Calculated properties

In the lab, undoped ThO2 (fluorite (cubic), Fm-3m) shows a band gap of 5.4 eV (single crystal, spectroscopic ellipsometry). With HSE06+D3(BJ), we obtain for the Cl$_{O}$ defect in thorium oxide ThO$_2$ in I4/mmm, #139 (under -2% of biaxial strain in the (001) plane, 1 in 16) a theoretical widest DOS gap near the Fermi level E$_F$ of 5.293 eV, a theoretical gap between the highest occupied and lowest unoccupied levels of 0.000 eV, a total magnetization of the cell of 1 μ_B and a maximum site-projected spin moment of 0.030 μ_B.